Calculated properties

- HfMnAs in Pnma: r2SCAN formation energy -0.8 eV per atom
- calcium metavanadate (CaV2O6) in C2/m: r2SCAN+U formation energy -2.7 eV per atom [experimental value: formation enthalpy = -2329 kJ/mol (298 K, Kubaschewski's thermochemical tables)]
- Ba2HfO6Ti in Fm-3m: r2SCAN formation energy -3.5 eV per atom
- CdN2W in P6_3mc: r2SCANh formation energy -0.2 eV per atom